Simulation summary

LaRu2SiAs [I4mm] (at 6 GPa) was studied in HSE06, where its calculated band gap equals 0.00 eV. strontium zincate (SrZnO2) [P3121] was studied in HSE06, where its calculated band gap equals 3.86 eV. Experimentally, SrZnO2 (Pnma) has a band gap of 3.95 eV (nanostructure, optical absorption edge). Within B3PW91, Sr3Sc2O5Se [P4/mmm] (at the lattice parameters of Sr3Sc2O5Te) is found to have a calculated band gap of 4.24 eV. Within HSE06+D3(BJ), PtNiS4 [C2/m] is found to have a calculated band gap of 0.00 eV. Within AM05, BaPt [P63/mmc] is found to have a calculated band gap of 0.00 eV. RuRh4Ti5 [P4/mmm] was studied in HSEsol, where its calculated band gap equals 0.00 eV. Within PBEsol+D3(BJ), B3 aluminium antimonide is found to have a calculated band gap of 1.16 eV. In experiments on it, the band gap is 1.6 eV (zincblende, 0 K). Within HSE06+D3(BJ), zirconium disulphide (ZrS2) [R-3m] is found to have a calculated band gap of 1.44 eV. Experiment gives ZrS2 (P-3m1) a band gap of 1.82 eV. Within QSGW, ordered GeS0.5Se1.5 [Cm] ((001) biaxial strain, ε = -2.4%) is found to have a calculated band gap of 2.92 eV. Ag2Pt5Cu [I4/mmm] was studied in HSE06, where its calculated band gap equals 0.00 eV. Within HSE06, InAl3P2As2 [P-4m2] (+2% uniaxial strain along [110], other dimensions held) is found to have a calculated band gap of 2.02 eV. Within LMBJ, CdSbP [C2] is found to have a calculated band gap of 0.85 eV. Within GW (G0W0 from r2SCAN), Ca2In4SO7 [R3m] is found to have a calculated band gap of 3.02 eV. Within HSE06, δ-Al3Ni2 is found to have a calculated band gap of 0.00 eV. Within RS-DDH, 3R-tungsten(IV) selenide [R3m] ((0001) biaxial strain, ε = +1%) is found to have a calculated band gap of 1.39 eV. When unstrained WSe2 (2H, P63/mmc) is measured, the band gap is 1.3 eV (time-resolved ARPES). Within HSE06, ditantalum pentoxide (Ta2O5) [Pmmn] (-3% biaxial (001) strain at constant perpendicular cell length) is found to have a calculated band gap of 4.15 eV. In experiments on unstrained Ta2O5 (Amm2), the band gap is 4.0 eV (powder, diffuse reflectance). Within HISS, Hf4ZrS5Se5 [P3m1] is found to have a calculated band gap of 1.24 eV. NaAlS2 [C2] was studied in LDA, where its calculated band gap equals 3.14 eV. La2RuPtSi6 [Amm2] was studied in SOGGA, where its calculated band gap equals 0.00 eV. Within HSE06, In4AsN2P [Cm] is found to have a calculated band gap of 0.00 eV. BaPdGa [P4/nmm] was studied in HISS, where its calculated band gap equals 0.00 eV. Within DD-RSH-CAM, Cu2CdSiSSe3 [Cm] is found to have a calculated band gap of 2.15 eV. ordered Sc0.75Ga0.25N [Cmmm] (-1.5% biaxial (010) strain at constant perpendicular cell length) was studied in N12-SX, where its calculated band gap equals 1.53 eV. HfCuSn [P63mc] (uniaxial [1-100] strain of -1%) was studied in SCAN+rVV10, where its calculated band gap equals 0.00 eV.